{"formula": "F2O5Pb3Tl2", "sg": "No. 139", "xc": "SevenNet-l3i5 (machine-learned potential)", "volume [A^3/atom]": 17.5}
{"formula": "Ag3Cd", "sg": "No. 194", "xc": "PET-OMat-S (machine-learned potential)", "volume [A^3/atom]": 18.6}
{"formula": "rock-salt cupric oxide", "xc": "r2SCAN", "volume [A^3/atom]": 9.2, "measured": "CuO (C2/c): volume = 9.85 Å³/atom (diffraction)"}
{"formula": "zinc germanium nitride (ZnGeN2)", "sg": "No. 156", "xc": "PBE", "volume [A^3/atom]": 12.1, "measured": "ZnGeN2 (Pna21): volume = 11.40 Å³/atom (diffraction)"}
{"formula": "Ba2TiPbO6", "sg": "Amm2", "xc": "PBEsol", "volume [A^3/atom]": 14.4}
{"formula": "ordered Sn0.5Si1.5GeC", "sg": "No. 6", "xc": "PET-OMAD-S (machine-learned potential)", "volume [A^3/atom]": 15.6}
{"formula": "CsCl-type nickel monoaluminide", "case": "+1.6% isotropic strain within the (110) plane", "xc": "PET-MAD-S 1.6 (machine-learned potential)", "volume [A^3/atom]": 12.0, "measured": "unstrained NiAl (Pm-3m): volume = 11.96 Å³/atom (diffraction)"}
{"formula": "ThCr2Si2", "sg": "I4/mmm", "xc": "PET-OMat-S (machine-learned potential)", "volume [A^3/atom]": 17.2}
{"formula": "Br7Ga4", "sg": "No. 166", "case": "-0.75% isotropic strain within the (0001) plane", "xc": "PET-MAD-S 1.6 (machine-learned potential)", "volume [A^3/atom]": 31.8}
{"formula": "spinel CdAl2O4", "sg": "Fd-3m", "xc": "PBE", "volume [A^3/atom]": 10.9}
{"formula": "marcasite-type As2Os", "xc": "r2SCAN", "volume [A^3/atom]": 17.0, "measured": "volume = 16.82 Å³/atom (diffraction)"}
{"formula": "TiMoAl6", "sg": "P4/mmm", "xc": "PBE", "volume [A^3/atom]": 15.4}